DFT results

Calculations on In$_2$Li$_2$SiSe$_6$ in No. 9 (using the r2SCAN-rVV10 relaxed structure) with B3LYP yield a calculated VBM–CBM gap of 2.8 eV. In experiments on it, the band gap is 2.54 eV (powder). Calculations on ruthenium dioxide (RuO$_2$) in No. 136 with B3LYP yield a calculated VBM–CBM gap of 0.8 eV. In experiments on RuO2 (P42/mnm), the band gap is 0 eV (a metal, no gap).